| compound | space group | method | result | expt. |
|---|---|---|---|---|
| MnPd3O4 | P-43n, no. 218 | r²SCAN+U | largest atomic moment 4.21 μB; magnetisation 0.00 T; size of the spin polarisation at Fermi level 0.0 %; lead of parallel spins over the best other order -17 meV per magnetic atom | - |
| Cs2AgFeCl6 double perovskite | - | DFT (r2SCAN) | largest atomic moment 3.95 μB; magnetisation 0.00 T; lead of parallel spins over the best other order -42 meV per magnetic atom | ordered moment 3.5 μB (for Fe, 1.5 K, neutron powder diffraction) |
| LaBiMn2O6 | C2, no. 5 | DFT (r2SCAN) | largest atomic moment 3.71 μB; magnetisation 0.77 T; size of the spin polarisation at Fermi level 100 %; lead of parallel spins over the best other order 58 meV per magnetic atom | - |
| LiCoVO4 | Imma, no. 74 | r²SCAN+U+rVV10 | largest atomic moment 2.59 μB; magnetisation 0.00 T; lead of parallel spins over the best other order -4 meV per magnetic atom | - |
| CoMnF4 | P2/m, no. 10 | r²SCAN+U | largest atomic moment 4.28 μB; magnetisation 0.63 T; lead of parallel spins over the best other order -11 meV per magnetic atom | - |
| Cr3ReO8 | Cmmm, no. 65 | DFT (r2SCAN) | largest atomic moment 2.23 μB; magnetisation 0.87 T; size of the spin polarisation at Fermi level 100 %; lead of parallel spins over the best other order 26 meV per magnetic atom | - |
| FeCo3AlSi | P3m1, no. 156 | DFT (r2SCAN) | largest atomic moment 2.98 μB; magnetisation 1.06 T; size of the spin polarisation at Fermi level 100 % | - |
| PdAs2O6 | P-31m, no. 162 | DFT (r2SCAN) | largest atomic moment 1.37 μB | ordered moment 1.92 μB (for Pd, at 5 K, by neutron diffraction, on a powder) |